Computed values

Formula	Space group	Case	Functional	Remark	Calculated VBM–CBM gap [eV]	experiment
Ag2GeTeO6	R3, #146	-	GW (G₀W₀@r2SCAN)	-	2.68	-
HoNiSb	F-43m	on the r2SCAN structure	G₀W₀@PBE	4f levels left out	0.40	band gap = 0.15 eV (thermal activation gap)
LiSr2ReO6	I4/m	-	GW (G₀W₀@r2SCAN)	-	3.66	-
stannite Cu2HgSiTe4	-	-	GW (G₀W₀@HSE06)	-	1.05	-
LiPtTeO6	P-31c, #163	-	HSE06 hybrid DFT	-	0.23	-
CdSn0.25Ge0.75As2	I-42d, #122	random solid solution	HSE06 hybrid DFT	-	0.42	-
Rh2S3	Pbcn	on the r2SCAN structure	evGW0	-	0.84	band gap = 0.8 eV (orthorhombic, thermal gap)
CuHg2GaSe4	I-4	-	GW (G₀W₀@HSE06)	-	0.62	-
wurtzite-stannite Cu2CdGeS4	-	on the r2SCAN structure	G₀W₀@r2SCAN, plus r2SCAN's shift by spin-orbit coupling	-	1.63	band gap = 2.05 eV (orthorhombic)
sodium protactinium plutonium selenide (Na3PaPu2Se6)	C2/m, #12	-	HSE06 hybrid DFT	-	0.42	-
Cu2CdSiS4	I-42m	-	GW (G₀W₀@r2SCAN)	-	2.31	Cu2CdSiS4 (wurtz-stannite, Pmn21): band gap = 2.45 eV (300 K, indirect)
lithium copper platinum oxide (Li3Cu2PtO6)	C2/m, #12	-	HSE06 hybrid DFT	-	0.82	-
strontium titanium oxide (SrTiO3)	P4mm, #99	-	GW (G₀W₀@r2SCAN)	-	3.49	SrTiO3 (perovskite): band gap = 3.2 eV (approximate value)
CrSiAsO	Pmc2_1, #26	-	r2SCAN meta-GGA	-	0.11	-
Lu2Ru0.75Sn1.25O7	Fd-3m, #227	random solid solution	HSE06 hybrid DFT	-	2.30	-
BaAg7F12	Im-3	-	HSE06 hybrid DFT	-	0.39	-
lanthanum zirconium oxide (La4Zr3O12)	P-1, #2	-	GW (G₀W₀@r2SCAN)	-	5.82	-
strontium protactinium plutonium nitride (Sr3PaPu2N6)	C2/m, #12	-	HSE06 hybrid DFT	-	0.59	-
AgSbO3	Fd-3m, #227	-	GW (G₀W₀@r2SCAN)	-	2.71	band gap = 2.3 eV (powder, spectroscopic ellipsometry)
Pb2VO2(SeO3)2Cl	P21	on the r2SCAN structure	evGW0	-	3.50	Pb2VO2(SeO3)2Cl (monoclinic): band gap = 2.41 eV
potassium nickel phosphide (K2NiP2)	Cmcm, #63	-	GW (G₀W₀@r2SCAN)	-	1.34	-
barium yttrium rhodium oxide (Ba3YRh2O9)	P-3m1, #164	-	HSE06 hybrid DFT	-	0.46	-
BaCoF4	I4/mcm	-	HSE06 hybrid DFT	-	4.79	-
Cu2ZnSnSe3S	P1, #1	-	GW (G₀W₀@HSE06)	-	1.17	Cu2ZnSn(S0.25Se0.75)4 (alloy, kesterite, I-4): optical gap = 1.1 eV (film, solar cell absorber, S/(S+Se) ratio by EDS, external quantum efficiency)